Calculated properties

* rhombohedral Au2Cu3InSn6 in R-3, neutral indium on the gold site (In(Au)), 24-atom supercell: HSE06 density of states within about 0.4 eV of the Fermi level 0.337 states/eV per atom
* calcium metagermanate perovskite in Pnma, gallium replacing germanium (Ga(Ge)), on 1 of 8 sublattice sites: r2SCAN+D3(BJ) substitution energy 1.4 eV
* triclinic TiSn2PtSe8 in P1, neutral selenium self-interstitial (Se(i)), 24-atom supercell: rVV10 largest shift of a host atom 0.972 Å
* rhombohedral Cd4ZnSeTe4 in R3m: SevenNet-0 (machine-learned potential) (remark: without LO-TO splitting) highest zone-center phonon frequency 165 cm⁻¹
* monoclinic Ag3Zn3Al2 in C2/m, (010) facet, 9.1 Å thin film: r²SCAN density of states within about 0.2 eV of the Fermi level 0.335 states/eV per atom
* tetragonal NbWMo in I4mm, (100) facet, 11.1 Å thin film: N12 density of states within about 0.2 eV of the Fermi level 0.910 states/eV per atom
* monoclinic Mo4ReS9Te in Cm: SCAN+rVV10 net magnetic moment 0.0 μB per atom
* triclinic Cd4HgSeTe4 in P1: PET-MAD-S 1.6 (machine-learned potential) shear modulus (Hill average) 12.88 GPa, Young's modulus (Hill average) 34.84 GPa, highest zone-centre vibration of the computed cell 167.7 cm⁻¹, energy of mixing from Cd5SeTe4 and Hg5SeTe4 in the I-4 structure 2.414 meV/atom, Poisson's ratio (Hill average) 0.353, longitudinal speed of sound in a polycrystal 3.056 km/s
* ScAl4N5 in I-4m2, neutral Sc vacancy, 50-atom cell: r2SCAN+D3(BJ)-ATM net spin moment of the cell 3 μB, largest spin moment on one atom 0.533 μB
* Cd4ZnTe5 in I-4: HSE06 calculated widest gap near the Fermi level 1.606 eV, calculated gap between filled and empty levels 1.606 eV [measured: Cd4ZnTe5 (alloy, F-43m): band gap = 1.57 eV (300 K, optical transmission cut-on)]
* orthorhombic WSnS4 in Pmmn, 2D sheet, 3 layers thick: rVV10 calculated band gap 0.0 eV
* triclinic Hf4AlGaS in P-1: r²SCAN formation energy -0.8 eV per atom
* tetragonal Sc6InGa in P4/mmm, lithium replacing gallium (Li(Ga)), on 1 of 4 sublattice sites: r²SCAN lattice constant a 4.484 Å, lattice constant c 8.885 Å, mean distance from the doped site to its 12 nearest neighbours 3.176 Å, change in volume per atom 1.221 %
* Hf3RhCu2, slab model of the (110) surface, ~9 Å thick ({110} of the parent cubic lattice): PBEsol density of states within about 0.2 eV of the Fermi level 0.905 states/eV per atom
* cubic KBaTa2O6 in Fm-3m, neutral tantalum-site vacancy (V(Ta)), 30-atom supercell: r2SCAN+SOC density of states within about 0.4 eV of the Fermi level 0.472 states/eV per atom
* rock-salt TiC in Fm-3m, Si substituting for C, 1 in 27: r2SCAN+D3(BJ)-ATM density of states within about 0.4 eV of the Fermi level 0.147 states/eV per atom
* GaBiS2 in R-3m: r²SCAN volume 24 Å³ per atom
* tetragonal Hf2Au2In in P42/mnm, lead replacing indium (Pb(In)), on 1 of 8 sublattice sites: HISS density of states within about 0.4 eV of the Fermi level 0.406 states/eV per atom
* monoclinic CoPt3CuNi3 in C2: EAM (force field) transverse speed of sound in a polycrystal 1.926 km/s, elastic Debye temperature 281.3 K
* Hg2Zn3S5 in Cm, Au substituting for Zn (site 3 of 3), 1 in 9: PET-MAD-S 1.6 (machine-learned potential) substitution energy 2.7 eV
* InAl3P3As in Cm, (010) surface, 7.9 Å film: LDA (remark: doubtful: it includes the strain energy of another functional's geometry) surface energy 0.9 J/m²
* orthorhombic Ti2VSi2Ge in Cmmm, (100) facet, 10.6 Å thin film: r2SCAN+SOC work function 4.1 eV
* tetragonal NpOS in P4/nmm, phosphorus replacing sulfur (P(S)), on 1 of 8 sublattice sites: HSE06 net spin moment of the cell 23 μB, largest spin moment on one atom 2.742 μB
* orthorhombic GeSi2 in Pmna, (001) facet, 8.3 Å layer with hydrogen surface passivation: sX-LDA calculated smallest direct gap 1.536 eV